| formula | symmetry | system | method | remark | V/N [A^3/atom] | observed |
|---|---|---|---|---|---|---|
| Na4CuPdF8 | P-1 | +1.2% biaxial strain in the (001) plane | DFT (PBEsol) | - | 12.9 | - |
| ordered CoGe0.25Si0.75 | R3 | - | GFN1-xTB (tight binding) | - | 11.6 | - |
| Ge1 Si1 W1 | I4mm | - | DFT (r2SCAN) | - | 14.2 | - |
| Ag3 Au1 In4 | P3m1 | uniaxial [0001] strain of +0.8% | CHGNet 0.3.0 (machine-learned potential) | - | 22.4 | - |
| Cu1 In1 Te2 | P4/mmm | - | PET-MAD-S 1.6 (machine-learned potential) | - | 25.4 | Cu1 In1 Te2 (I-42d): volume 29.33 Å³/atom (diffraction) |
| NiAs-type MgSe | P63/mmc | - | DFT (r2SCAN) | - | 20.5 | - |
| Zr5SiN8 | R-3m | at 10 GPa | DFT (PBEsol) | - | 12.0 | - |
| TaWC2 | P4/mmm | - | SCAN | - | 10.6 | - |
| Si8CGe7 | Amm2 | +1% uniaxial strain along [100] | DFT (r2SCAN) | - | 19.8 | - |
| C2 Ta1 Zr1 | P4/mmm | - | DFT (PBE) | - | 12.0 | - |
| SrAuBi | P63/mmc | +1% biaxial strain in the (10-10) plane | DFT (PBE) | - | 31.2 | unstrained SrAuBi (P63/mmc): volume 28.80 Å³/atom (diffraction) |
| T′-La2PdO4 | - | - | PET-OMat-S (machine-learned potential) | - | 15.1 | volume 14.82 Å³/atom (diffraction) |
| Mn1 Ni1 | P4/mmm | uniaxial [001] strain of +0.75% | MEAM (force field) | - | 11.7 | unstrained Mn1 Ni1 (P4/mmm): volume 11.89 Å³/atom (diffraction) |
| Pt1 S4 Sn1 | P2/m | -1.5% equibiaxial strain in (001) | PBE+D3(BJ) | - | 19.6 | - |
| α-quartz SiO2 | - | - | DFT (r2SCAN) | - | 12.7 | volume 12.55 Å³/atom (diffraction) |
| TiO2 | Fd-3m | - | rigid-ion Morse (force field) | - | 23.3 | TiO2 (P42/mnm): volume 10.41 Å³/atom (diffraction) |
| Ba1 Cd1 F1 P1 | P4/nmm | - | DFT (PBE) | - | 22.9 | - |
| CoAg | R-3m | spins ferromagnetic | RPBE | - | 15.3 | - |
| C2 Cr1 Mo1 | R-3m | +1% equibiaxial strain in (0001) | MACE-MPA-0 (machine-learned potential) | - | 9.4 | - |
| Mg1 S6 Zn5 | Cm | uniaxial [001] strain of +3% | DFT (PBE) | - | 20.9 | - |
| greenockite (CdS) | - | at a pressure of 1 GPa | DFT (PBEsol) | - | 24.5 | CdS (P63mc) at ambient pressure: volume 25.12 Å³/atom (diffraction) |
| Ba2 Nb1 O6 Zr1 | P4/mmm | - | revPBE | - | 14.9 | - |
| C2 Si1 Zr1 | P63mc | - | DFT (PBEsol) | - | 13.2 | - |
| B2 NiAl | - | - | MEAM (force field) | - | 11.9 | volume 11.96 Å³/atom (diffraction) |
| normal spinel Mg2SnO4 | Fd-3m | at a pressure of 10 GPa | rigid-ion Morse (force field) | - | 10.9 | - |
| Al3 Fe1 | Pm-3m | - | PBE+SOC | doubtful | 13.7 | - |
| ordered In0.625Ga0.125Al0.25N | Cm | - | GFN1-xTB (tight binding) | - | 15.4 | - |
| Cu1 Ni1 Rh2 | Cm | uniaxial [100] strain of +1.5% | PET-OMat-S (machine-learned potential) | - | 12.9 | - |
| ordered In0.5Sc0.5N | P3m1 | - | DFT (r2SCAN) | - | 14.9 | - |
| As1 Bi1 Ga1 In1 | P3m1 | - | PBE+D3 | - | 31.2 | - |
| RbGaCuAs2 | P-4m2 | at 6 GPa | DFT (PBE) | - | 24.0 | - |
| As1 F6 Li1 | R-3 | - | DFT (PBEsol) | doubtful: two programs disagree under PBEsol | 12.2 | - |